| Formula | Symmetry | System | Theory | Remark | Result | experiment |
|---|---|---|---|---|---|---|
| HgTlInPbBr4 | Cm | - | PBEsol | - | electron effective mass 0.31 mₑ | - |
| TiTaWRu | P4mm | - | PET-MAD-S 1.6 (machine-learned potential) | - | elastic stiffness coefficient c44 78.90 GPa; Voigt-Reuss-Hill Poisson ratio ν_VRH 0.295; polycrystalline longitudinal sound velocity 4.808 km s⁻¹; polycrystalline transverse sound velocity 2.593 km s⁻¹; elastic Debye temperature θD 342.9 K | - |
| Fe4CoNi11 intermetallic | C2/m | V_Ni⁰ (site 2 of 5), 48-atom host supercell | PBEsol | - | mean outward NN displacement Δr around the defect -0.026 Å; maximum host-atom displacement Δr_max 0.067 Å | - |
| Mg3CdO4 (magnesium cadmium oxide) | Cmmm | Ga_Cd, sublattice concentration 1/4 | r²SCAN+SOC | - | ΔE_sub 0.7 eV | - |
| Cu3Sn intermetallic | P6_3/mmc | (11-20) facet, film 13.7 angstroms in thickness | BEEF-vdW | - | work function Φ 4.6 eV | - |
| Co3AlSi5 (cobalt aluminum silicide) | C2/c | - | PBEsol | - | density of states within about 0.4 eV of the Fermi energy 0.481 states/eV per atom; Hill shear modulus 62.53 GPa; polycrystalline Young's modulus (Hill) 168.1 GPa; Voigt-Reuss-Hill Poisson ratio ν_VRH 0.344; polycrystalline longitudinal sound velocity 7.292 km s⁻¹; polycrystalline transverse sound velocity 3.553 km s⁻¹ | - |
| Y3In3Se5S | Cm | - | PBEsol | - | formation energy per atom -1.3 eV per atom | - |
| Sr5Bi3O (strontium bismuth oxide) | Fmmm | V_Sr⁰ (site 3 of 3), relative to the pure elements, supercell of 36 atoms | r2SCAN | - | energy of formation 3.1 eV | - |
| Mg4MnSTe4 | I-4 | (100) surface, 9.8 Å film | PBEsol+DMFT | - | largest persistent d-electron local moment in the paramagnet 4.766 Bohr magnetons; largest instantaneous d-shell magnetic moment 4.792 Bohr magnetons | - |
| SnGe2SiTe8 | P-4 | - | r2SCAN | doubtful: it relaxed to a cell whose proportions differ from the given one's by over 8% | electron effective mass 0.55 mₑ | - |
| V3Mn | Pm-3n | neutral Mn vacancy, 32-atom cell, V-rich | PBEsol | - | energy of formation 2.7 eV | - |
| FeHgO (iron mercury oxide) | C2/m | - | HSE06 | - | magnetic moment per atom 1.3 μB/atom | - |
| CuAl2-type iron digermanide | - | - | HISS | - | density of states within about 0.4 eV of the Fermi energy 0.257 states/eV per atom; spin polarization near the Fermi level 21.00 %; largest atomic spin magnetic moment 2.846 Bohr magnetons | ordered moment 1 μB (for Fe, 4.2 K, approximate) |
| Fe13Co3 intermetallic | P4/mmm | - | LDA | - | density of states within about 0.4 eV of the Fermi energy 0.964 states/eV per atom; spin polarization near the Fermi level 5.28 %; largest atomic spin magnetic moment 2.340 Bohr magnetons | - |
| Cu2InAlS2Se2 | P1 | - | HSE06 | - | calculated maximum bandgap in the neighbourhood of the Fermi energy 1.796 eV; calculated HOMO-LUMO energy gap ΔEHL 1.796 eV | - |
| Pt5NiGe3 (platinum nickel germanide) | Amm2 | (010) facet, film 11.5 angstroms in thickness | r2SCAN | - | work function Φ 5.1 eV | - |
| gamma-Nb4N3 | I4/mmm | Fe substituting for Nb (5-fold site), 1 in 20 | HSE06 | - | density of states within about 0.4 eV of the Fermi energy 0.305 states/eV per atom; spin polarization near the Fermi level 1.00 %; total spin magnetic moment of the cell 3.529 Bohr magnetons; largest atomic spin magnetic moment 3.407 Bohr magnetons | - |
| Hf3Ta4NbC8 (hafnium tantalum niobium carbide) | P2/m | Bi_Ta (site 1 of 3), sublattice concentration 1/8 | PBEsol | - | ΔE_sub 7.7 eV | - |
| H4Pb2CuO4Cl2 | P4mm | - | r²SCAN-L | - | largest atomic spin magnetic moment 0.643 Bohr magnetons | - |
| TiTaMo4 intermetallic | Cmmm | (100) facet, film 6.7 angstroms in thickness | HSE06 | - | density of states within about 0.2 eV of the Fermi energy 0.821 states/eV per atom | - |
| antiferrodistortive strontium titanium oxide | - | - | PBEsol | - | electron effective mass 0.58 mₑ | electron mass 1.5 m_e (single crystal, quantum oscillations) |
| W3SnS7Se | P3m1 | Bi_S (site 7 of 7), sublattice concentration 1/21 | GFN1-xTB (tight binding) | doubtful: it relaxed to a cell whose proportions differ from the given one's by over 8% | density of states within about 0.4 eV of the Fermi energy 0.171 states/eV per atom | - |
| MnNiGe (manganese nickel germanide) | Pnma | (001) facet, film 3.5 angstroms in thickness | PBEsol | - | surface energy per unit area 1.9 J m⁻² | - |
| HfZrC | P3m1 | neutral Hf vacancy, 27-atom cell, from the pure elements | PBEsol | - | energy of formation 5.0 eV | - |